First-principles data

Task: estimate the PBEsol result for Sr2MnVO6 (P4/mmm) (at 4 GPa).
Answer: lattice constant a 3.797 Å, lattice constant c 7.483 Å, density 5.805 g/cm³, mean distance to the nearest neighbour 2.030 Å and mean distance from the Mn site to its 6 nearest neighbours 1.893 Å

Task: estimate the r2SCAN+D3(BJ) result for In8TeSSe6 (Cm) ((100) biaxial strain, ε = -0.8%).
Answer: lattice constant a 34.89 Å, lattice constant b 4.009 Å, lattice constant c 6.932 Å, density 5.423 g/cm³, mean distance to the nearest neighbour 2.628 Å and shortest distance from In to its first shell of neighbours 2.543 Å

Q: What does PBEsol give for copper monoxide (CuO) (P4_2/mmc) ((001) biaxial strain, ε = +1.2%)?
A: The lattice constant a is 2.932 Å, the lattice constant c is 5.056 Å, the density is 6.078 g/cm³, the mean distance to the nearest neighbour is 1.936 Å, the shortest distance from Cu to its first shell of neighbours is 1.936 Å and the longest distance from Cu to its first shell of neighbours is 1.936 Å.
Measurements on unstrained CuO (monoclinic, C2/c) find a density of 6.4 g/cm³ (298 K).

Q: What does PBEsol give for CoZnO3 (R-3) (uniaxially strained by -0.5% along [0001])?
A: The lattice constant a is 4.891 Å, the lattice constant c is 13.45 Å, the density is 6.164 g/cm³, the mean distance to the nearest neighbour is 1.877 Å, the shortest distance from O to its first shell of neighbours is 1.855 Å and the longest distance from O to its first shell of neighbours is 1.965 Å.

Q: What does LDA give for FeCoB (Ima2) ((001) biaxial strain, ε = +1.5%)?
A: The lattice constant a is 4.170 Å, the lattice constant b is 4.995 Å, the lattice constant c is 4.854 Å, the density is 8.251 g/cm³, the mean distance to the nearest neighbour is 2.094 Å and the shortest distance from Co to its first shell of neighbours is 2.088 Å.

Task: estimate the PBEsol result for B2 caesium chloride ((111) biaxial strain, ε = +0.75%).
Answer: lattice constant a 4.084 Å, density 4.105 g/cm³, mean distance to the nearest neighbour 3.505 Å, shortest distance from Cs to its first shell of neighbours 3.505 Å, longest distance from Cs to its first shell of neighbours 3.547 Å and strain normal to the (111) plane -0.578 %
Measurements on unstrained CsCl (Pm-3m) find a = 4.1 Å (300 K). Measurements on unstrained CsCl (cubic, Pm-3m) find a density of 3.97 g/cm³.

Task: estimate the PBE result for Au2PbPSb (Amm2).
Answer: lattice constant a 12.11 Å, lattice constant b 3.608 Å, lattice constant c 12.18 Å, density 9.410 g/cm³ and mean distance to the nearest neighbour 2.524 Å

Task: estimate the PBE result for TiVP4O14 (P1) ((001) biaxial strain, ε = +2%).
Answer: lattice constant a 4.988 Å, lattice constant b 7.096 Å, lattice constant c 7.997 Å, density 2.712 g/cm³, mean distance to the nearest neighbour 1.579 Å and shortest distance from O to its first shell of neighbours 1.520 Å

Task: estimate the PBE result for ordered NiGe0.5Si0.5 (P2_1/m) (uniaxially strained by -1% along [010]).
Answer: lattice constant a 5.310 Å, lattice constant b 3.371 Å, lattice constant c 5.795 Å, density 6.983 g/cm³, mean distance to the nearest neighbour 2.317 Å and shortest distance from Si to its first shell of neighbours 2.288 Å

Task: estimate the PBEsol result for ordered Zr0.5Ti0.5O2 (Pc) (uniaxially strained by -0.75% along [100]).
Answer: lattice constant a 4.914 Å, lattice constant b 4.971 Å, lattice constant c 5.349 Å, density 5.194 g/cm³, mean distance to the nearest neighbour 1.909 Å and shortest distance from Ti to its first shell of neighbours 1.834 Å
In the lab, unstrained Zr0.5Ti0.5O2 (orthorhombic, Pbcn) shows a density of 5.15 g/cm³ (theoretical density from unit cell).

Q: What does PBE give for CdZn3S2Se2 (P3m1) (pressure: 8 GPa)?
A: The lattice constant a is 3.856 Å, the lattice constant c is 12.93 Å, the density is 5.292 g/cm³ and the mean distance to the nearest neighbour is 2.353 Å.

Q: What does PBE give for Cd2In3GaO8 (R-3m) (-1.6% biaxial strain in the (0001) plane)?
A: The lattice constant a is 6.420 Å, the lattice constant c is 15.86 Å, the density is 6.750 g/cm³, the mean distance to the nearest neighbour is 2.112 Å, the shortest distance from O to its first shell of neighbours is 2.060 Å and the longest distance from O to its first shell of neighbours is 2.204 Å.

Q: What does PBE give for Pt2CoGe2 (Amm2) (pressure: 2.5 GPa)?
A: The lattice constant a is 7.503 Å, the lattice constant b is 3.421 Å, the lattice constant c is 11.79 Å, the density is 13.04 g/cm³, the mean distance to the nearest neighbour is 2.463 Å and the mean distance from the Co site to its 10 nearest neighbours is 2.618 Å.

Q: What does r²SCAN give for La5Pb3 (P6_3/mcm) ((0001) biaxial strain, ε = -1.2%)?
A: The lattice constant a is 9.470 Å, the lattice constant c is 7.213 Å, the density is 7.802 g/cm³, the mean distance to the nearest neighbour is 3.306 Å, the shortest distance from La to its first shell of neighbours is 3.267 Å and the longest distance from La to its first shell of neighbours is 4.263 Å.

Q: What does r²SCAN give for Sr3AlAs3 (Cmce) (uniaxially strained by -3% along [100])?
A: The lattice constant a is 18.64 Å, the lattice constant b is 6.672 Å, the lattice constant c is 12.79 Å, the density is 4.299 g/cm³, the mean distance to the nearest neighbour is 2.740 Å and the shortest distance from Sr to its first shell of neighbours is 3.089 Å.
In the lab, Sr3AlAs3 (Cmce) shows a = 19.149 Å (single crystal, 200 K, single-crystal X-ray diffraction, on the paper's own axes). In the lab, unstrained Sr3AlAs3 (orthorhombic) shows a density of 4.29 g/cm³ (200 K, from X-ray cell).

Q: What does PBE give for wurtzite indium monoantimonide ((11-20) biaxial strain, ε = +2%)?
A: The lattice constant a is 4.737 Å, the lattice constant c is 7.856 Å, the density is 5.233 g/cm³, the mean distance to the nearest neighbour is 2.887 Å, the shortest distance from Sb to its first shell of neighbours is 2.887 Å and the longest distance from Sb to its first shell of neighbours is 2.922 Å.
In experiments on InSb (P63mc), a = 4.571, c = 7.522 Å (nanostructure, X-ray diffraction). In experiments on unstrained InSb (F-43m), the density is 5.79 g/cm³ (single crystal, 298 K).

Task: estimate the PBE result for In2GaAs3 (P3m1).
Answer: lattice constant a 4.275 Å, lattice constant c 10.50 Å, density 5.239 g/cm³ and mean distance to the nearest neighbour 2.583 Å

Q: What does PBEsol give for lanthanum aluminium oxide (LaAlO3) (Imma) (uniaxially strained by -1% along [001])?
A: The lattice constant a is 5.343 Å, the lattice constant b is 7.566 Å, the lattice constant c is 5.309 Å, the density is 6.620 g/cm³, the mean distance to the nearest neighbour is 2.004 Å and the shortest distance from La to its first shell of neighbours is 2.446 Å.
As measured, unstrained LaAlO3 (rhombohedral perovskite, R-3c) has a density of 6.51 g/cm³.

Q: What does PBE give for TaW2Mo2C5 (P3m1) (at 4.5 GPa)?
A: The lattice constant a is 2.928 Å, the lattice constant c is 14.20 Å, the density is 12.61 g/cm³, the mean distance to the nearest neighbour is 2.192 Å, the shortest distance from C to its first shell of neighbours is 2.169 Å and the longest distance from C to its first shell of neighbours is 2.261 Å.

Q: What does PBE give for CaMnO2 (C2/m) ((001) biaxial strain, ε = -2.4%)?
A: The lattice constant a is 5.569 Å, the lattice constant b is 3.223 Å, the lattice constant c is 5.705 Å, the density is 4.364 g/cm³, the mean distance to the nearest neighbour is 2.270 Å and the shortest distance from Mn to its first shell of neighbours is 2.248 Å.

Task: estimate the PBE result for PtNiGe2 (Pmc2_1).
Answer: lattice constant a 3.598 Å, lattice constant b 6.061 Å, lattice constant c 5.611 Å, density 10.83 g/cm³ and mean distance to the nearest neighbour 2.426 Å

Task: estimate the PBEsol result for Mg2ZrO4 (Imma) (uniaxially strained by +2% along [010]).
Answer: lattice constant a 6.041 Å, lattice constant b 6.433 Å, lattice constant c 8.555 Å, density 4.072 g/cm³, mean distance to the nearest neighbour 2.042 Å and shortest distance from O to its first shell of neighbours 2.015 Å

Q: What does PBEsol give for Ta2Nb2As4SbP3 (Cm) ((010) biaxial strain, ε = -1.5%)?
A: The lattice constant a is 9.129 Å, the lattice constant b is 3.383 Å, the lattice constant c is 13.45 Å, the density is 8.565 g/cm³, the mean distance to the nearest neighbour is 2.544 Å and the shortest distance from Sb to its first shell of neighbours is 2.485 Å.

Task: estimate the PBEsol result for HfZr2TiSe8 (R3m) (pressure: 4 GPa).
Answer: lattice constant a 4.857 Å, lattice constant c 34.77 Å, density 7.299 g/cm³, mean distance to the nearest neighbour 2.610 Å, shortest distance from Se to its first shell of neighbours 2.497 Å and longest distance from Se to its first shell of neighbours 2.875 Å

Task: estimate the rev-vdW-DF2 result for h-boron nitride (uniaxially strained by -0.75% along [0001]).
Answer: lattice constant a 2.510 Å, lattice constant c 6.498 Å, density 2.325 g/cm³, mean distance to the nearest neighbour 1.449 Å, shortest distance from N to its first shell of neighbours 1.449 Å and longest distance from N to its first shell of neighbours 1.449 Å
Measurements on unstrained BN (hexagonal, P63/mmc) find a density of 2.3 g/cm³ (theoretical full density). Measurements on unstrained BN (hexagonal, graphite-type, P63/mmc) find a = 2.504 Å.

Q: What does PBE give for Sn2CSi (P3m1) (pressure: 4.5 GPa)?
A: The lattice constant a is 3.835 Å, the lattice constant c is 6.522 Å, the density is 5.546 g/cm³, the mean distance to the nearest neighbour is 2.296 Å and the mean distance from the C site to its 4 nearest neighbours is 2.275 Å.

Task: estimate the PBE result for HfSiO4 (R-3m) (-0.75% biaxial strain in the (0001) plane).
Answer: lattice constant a 5.800 Å, lattice constant c 28.64 Å, density 3.231 g/cm³, mean distance to the nearest neighbour 1.703 Å, shortest distance from O to its first shell of neighbours 1.621 Å and longest distance from O to its first shell of neighbours 1.946 Å
Measurements on unstrained HfSiO4 (hafnon (zircon type), I41/amd) find a density of 6.97 g/cm³.

Q: What does PBE give for yttrium orthotantalate (YTaO4) (P-4m2) (pressure: 16 GPa)?
A: The lattice constant a is 3.514 Å, the lattice constant c is 5.223 Å, the density is 8.596 g/cm³, the mean distance to the nearest neighbour is 2.092 Å, the shortest distance from Ta to its first shell of neighbours is 2.022 Å and the longest distance from Ta to its first shell of neighbours is 2.022 Å.
In the lab, YTaO4 (phase not stated) at ambient pressure shows a density of 7.5 g/cm³ (Nb-activated phosphor).

Q: What does PBEsol give for InGaPSb (Pmm2) (+2% biaxial strain in the (001) plane)?
A: The lattice constant a is 4.270 Å, the lattice constant b is 4.338 Å, the lattice constant c is 5.909 Å, the density is 5.117 g/cm³, the mean distance to the nearest neighbour is 2.539 Å and the shortest distance from P to its first shell of neighbours is 2.467 Å.

Task: estimate the PBEsol result for ordered Cd0.2Zn0.8S (R3m).
Answer: lattice constant a 3.842 Å, lattice constant c 47.58 Å, density 4.377 g/cm³, mean distance to the nearest neighbour 2.336 Å, shortest distance from Zn to its first shell of neighbours 2.312 Å and longest distance from Zn to its first shell of neighbours 2.344 Å

Task: estimate the PBEsol result for Fe3Pt2Pd3Ni4 (P2/m).
Answer: lattice constant a 5.263 Å, lattice constant b 3.661 Å, lattice constant c 8.294 Å, density 12.13 g/cm³, mean distance to the nearest neighbour 2.556 Å and β of the conventional cell 107.8 °

Q: What does PBEsol give for BaSrHf2O6 (Amm2)?
A: The lattice constant a is 8.262 Å, the lattice constant b is 5.843 Å, the lattice constant c is 5.844 Å, the density is 7.982 g/cm³ and the mean distance to the nearest neighbour is 2.223 Å.